We ran r2SCAN+rVV10 on orthorhombic La2AgAlSe5 [Cmc21, orthorhombic] and found that its ΔE(VB1–VB2) is 0.00 eV.
When chi-phase Hf5Re24 is calculated with r²SCAN, the absorption cross section per unit volume of a small sphere in water from 400 to 700 nm is 7.7 μm²/μm³ and the absorption cross section per unit volume of a small sphere in water from 700 to 1350 nm is 3.0 μm²/μm³.
We ran r2SCAN+U on monoclinic CaCuAs2O7 [P21/c, monoclinic] and found that its formation energy is -1.8 eV atom⁻¹.
When Ti6Al2Ge [P-62m] is calculated with r²SCAN, the total magnetic moment per atom is 0.0 μ_B/atom.
We ran r²SCAN on tetragonal CrMnIr6 [P4/mmm, tetragonal] and found that its average Bader volume of Cr is 8.7 Å^3, its average Bader volume of Mn is 9.0 Å^3 and its average Bader volume of Ir is 15.5 Å^3.
We ran r²SCAN on orthorhombic ZrPdZn2 [Cmcm, orthorhombic] and found that its magnitude of the Pd quadrupole coupling constant is 101 MHz, its highest Pd NQR frequency is 28.2 MHz, its principal EFG component V_zz at the Zn site is 2.43 ×10²¹ V/m², its zinc electric field gradient (EFG) asymmetry parameter is 0.57, its magnitude of the Zn quadrupole coupling constant is 7.16 MHz and its highest Zn NQR frequency is 2.04 MHz.
When Ni5AlSe8 [F-43m] is calculated with r²SCAN, the density of states at the Fermi level is 0.35 per eV per atom.
When trigonal SrTiTeO6 [P-31c, trigonal] is calculated with r²SCAN, the titanium 3d occupation number per atom is 1.9, the VBM-referenced center of mass of the occupied Ti 3d partial DOS is -2.57 eV, the tellurium 5s occupation number per atom is 0.7, the VBM-referenced center of mass of the occupied Te 5s partial DOS is -8.51 eV, the tellurium 5p occupation number per atom is 1.2 and the VBM-referenced center of mass of the occupied Te 5p partial DOS is -4.76 eV.
We ran r2SCAN+U on triclinic CsK2Fe3(P2O7)2Cl [P-1, triclinic] and found that its magnitude of the K quadrupole coupling constant is 2.44 MHz, its highest K NQR frequency is 1.37 MHz, its principal EFG component V_zz at the Cl site is 7.75 ×10²¹ V/m², its chlorine electric field gradient (EFG) asymmetry parameter is 0.20, its magnitude of the Cl quadrupole coupling constant is 15.3 MHz and its highest Cl NQR frequency is 7.70 MHz.
When orthorhombic Na2PHS4 [Pmn21, orthorhombic] is calculated with HSE06, the computed E_g is 3.3 eV.
We ran r²SCAN on monoclinic Ni5Pt6In [P2/m, monoclinic] and found that its Ni spin moment magnitude (with SOC) is 0.98 μB, its Pt spin moment magnitude (with SOC) is 0.28 μB and its net spin moment with SOC is 6.16 μB per formula unit.
We ran r2SCAN+rVV10 on trigonal C6H15BrN3NaO3 [P31c, trigonal] and found that its computed E_g is 4.8 eV.
When tetragonal Ba4Pd [I4/mmm, tetragonal] is calculated with r2SCAN+rVV10, the color coordinate L* is 78, the a* is 1, the CIELAB yellow-blue coordinate b* is 9 and the C* value in CIELAB color space is 9.
We ran r²SCAN on Cs2Np3O8(SeO3)2 [P-1] and found that its m*_DOS (electrons) is 11 m_0, its effective DOS N_c (T = 300 K) is 8.6e+20 cm⁻³, its ΔE to next CB (same spin) is 0.00 eV, its effective hole mass for density of states calculations is 24 m_0, its valence-band effective DOS at 300 K is 3e+21 cm⁻³ and its energy separation to the next valence band of the same spin is 0.03 eV.
We ran r²SCAN on orthorhombic YScNiCu [Amm2, orthorhombic] and found that its real part of the dielectric constant at a wavelength of 633 nm is -5.5 and its imaginary part of the dielectric constant at a wavelength of 633 nm is 17.
We ran r²SCAN on tetragonal Mg5PdGa4 [P4/mmm, tetragonal] and found that its ħω_p is 8.07 eV, its RMS Fermi velocity is 12.1 ×10⁵ m/s, its product of electrical resistivity ρ and carrier mean free path λ is 9.73 ×10⁻¹⁶ Ω m², its minimum unscreened plasma frequency is 6.97 eV, its maximum plasma frequency is 8.57 eV and its ρ_0λ along the best axis is 8.95 ×10⁻¹⁶ Ω m².
When orthorhombic Ca6PtAu5 [Cmmm, orthorhombic] is calculated with r²SCAN, the bare Drude plasma energy is 6.30 eV, the lowest plasmon energy is 10.85 eV, the plasmonic quality factor −ε_1/ε_2 at 633 nm is 0.19, the solar absorptivity of the opaque material is 34 %, the T_lum (film thickness 10 nm) is 39 % and the hyperbolic bandwidth is 0.00 eV.
We ran r²SCAN on orthorhombic Y4AgInO [Cmcm, orthorhombic] and found that its yttrium 4d occupation number per atom is 1.9, its band center ε_4d − E_F of occupied Y states is -1.90 eV, its silver 4d occupation number per atom is 9.7, its band center ε_4d − E_F of occupied Ag states is -5.19 eV, its indium 5s occupation number per atom is 1.2 and its band center ε_5s − E_F of occupied In states is -5.82 eV.
When YFeSbO6 [P312] is calculated with r2SCAN+U, the distance to the convex hull is 80 meV/atom, the volumetric mass density is 5.41 g/cm^3 and the energy of formation including the spin-orbit interaction is -2.207 eV atom⁻¹.
In experiments on CaZn2Sb2 (P-3m1), the band gap is 0.26 eV (polycrystal, thermal gap from the Seebeck maximum). When CaZn2Sb2 [P-3m1] is calculated with HSE06, the computed minimum direct band gap is 0.51 eV, the computed E_g^SOC is 0.26 eV and the computed direct band gap with SOC is 0.26 eV.
When monoclinic Rb2SrPuBr8 [P2/m, monoclinic] is calculated with r2SCAN+rVV10 shifted to the HSE06 gap, the refractive index in the long-wavelength limit is 1.80, the clamped-ion dielectric permittivity ε(∞) is 3.23, the refractive index at 589 nm is 1.73, the long-wavelength birefringence is 0.059, the birefringence at a wavelength of 589 nm is 0.193 and the E_onset (direct absorption, α = 1/μm) is 1.76 eV.
We ran r2SCAN+rVV10 on Fr2O [R-3m] and found that its principal EFG component V_zz at the Fr site is 10.7 ×10²¹ V/m², its francium electric field gradient (EFG) asymmetry parameter is 0.00, its principal EFG component V_zz at the O site is -0.44 ×10²¹ V/m², its oxygen electric field gradient (EFG) asymmetry parameter is 0.00, its magnitude of the O quadrupole coupling constant is 0.271 MHz and its highest O NQR frequency is 0.081 MHz.
We ran HSE06 on SrCaAu2Sb2 [P-3m1] and found that its computed E_g^SOC is 0.00 eV.
When orthorhombic Zr3Ti4As4 [Immm, orthorhombic] is calculated with r²SCAN, the principal EFG component V_zz at the Ti site is -2.02 ×10²¹ V/m², the titanium electric field gradient (EFG) asymmetry parameter is 0.81, the magnitude of the Ti quadrupole coupling constant is 12.1 MHz and the highest Ti NQR frequency is 2.40 MHz.